Benchmark for C14H8I2 (C2/c)

Volume
- calculated, r2SCAN+rVV10: 11.91 Å³/atom
- measured: 12.26 Å³/atom (223 K, diffraction)